Computed values

[r²SCAN] NiZrGeAs [P4/nmm]: electronic DOS in a window of about ±0.2 eV centered on the Fermi energy = 0.597 states/eV per atom, spin polarisation of the electronic states near the Fermi level = -53.63 %, largest single-site spin moment (m_max) = 0.271 μB
[SCAN] dilead silicate [Pnma] (remark: doubtful: it includes the strain energy of another functional's geometry): enthalpy of formation = -2.08 eV per atom [lab value: Pb2SiO4 (phase not stated): formation enthalpy = -1363.1 kJ/mol (298 K)]
[r²SCAN] dizirconium silicide [I4/mcm], -0.75% strain applied along the [001] axis: average volume per atom = 19.3 Å³ per atom [lab value: unstrained Zr2Si (I4/mcm): volume = 19.39 Å³/atom (diffraction)]
[HSE06] Mg6BiSbN [F-43m], +3% biaxial (001) strain at constant perpendicular cell length: computed bandgap = 0.00 eV
[HSE06+D3(BJ)] C10H10Cl2HgN6O2 [P-1] (remark: doubtful): electron effective mass m* = 5.91 m0
[r2SCAN+D3(BJ)] LaSe5 [Cmcm]: average volume per atom = 28.9 Å³ per atom
[PBEsol+DMFT] BaPd2Ga [R-3m]: largest long-lived d-shell local moment in the paramagnetic state = 0.000 μB, largest instantaneous d-shell moment m_inst = 0.599 μB, effective mass enhancement = 1.006
[HSE06] Sn5S3SeTe [R3m]: computed bandgap = 0.35 eV
[r²SCAN] Ba4SnGe3O12 [P1], (001) in-plane biaxial strain of -2% (remark: doubtful: two programs disagree under PBEsol): E(ε) − E(0) = 5.244 meV/atom
[optB86b-vdW] Pd2MnGa [Fm-3m]: net magnetic moment μ = 1.03 Bohr magnetons per atom
[GGA-PBEsol] La2Ru2CPb2 [C2/m], at 2 gigapascals: electronic DOS in a window of about ±0.2 eV centered on the Fermi energy = 0.575 states/eV per atom
[r2SCAN+D4] C18H14N2S4 [P21/c], +1% biaxial (100) strain at constant perpendicular cell length: computed bandgap = 2.42 eV
[GFN1-xTB (tight binding)] ZrSeS [P-4m2], -0.5% strain applied along the [100] axis: computed Eg^dir = 0.471 eV
[HSE06] V5RuGe2 [P-4m2], -2.4% strain applied along the [100] axis: computed bandgap = 0.00 eV
[LDA] LiH3O2 [C2/m], +0.75% biaxial strain in the (001) plane (remark: doubtful): hole effective mass (harmonic mean over directions) = 2.734 m0
[PET-OMat-S (machine-learned potential)] Mn2B2Ga [Cmmm]: bulk modulus B0 = 181 GPa
[PET-OMat-S (machine-learned potential)] V2Co [I4/mcm]: enthalpy of formation = -0.10 eV per atom
[PBEsol+DMFT] HfVSe3Te [Pm], lattice fixed to that of HfTaSe3Te: computed bandgap = 0.00 eV
[WC] PdAuIn4 [P4/mmm]: computed bandgap = 0.00 eV
[PET-OMat-S+D3(BJ) (machine-learned potential)] Mg2CdZnTe4 [P-4m2]: average volume per atom = 32.2 Å³ per atom
[r2SCAN+rVV10] WSI4 [P-1]: computed bandgap = 0.70 eV
[GGA-PBEsol] Ba2UNiO6 [Fm-3m]: G_VRH = 56.16 GPa, polycrystalline Young's modulus (Hill) = 147.2 GPa, second-order elastic constant C11 = 202.7 GPa, second-order elastic constant C12 = 92.49 GPa, second-order elastic constant C44 = 56.86 GPa, largest single-site spin moment (m_max) = 1.460 μB
[GGA-PBEsol] Sc3FeS6 [R-3]: average volume per atom = 18.9 Å³ per atom
[GGA-PBEsol] Cs2MgPb [Cmcm]: lowest zone-center optical phonon frequency (negative if imaginary) = 30.36 cm⁻¹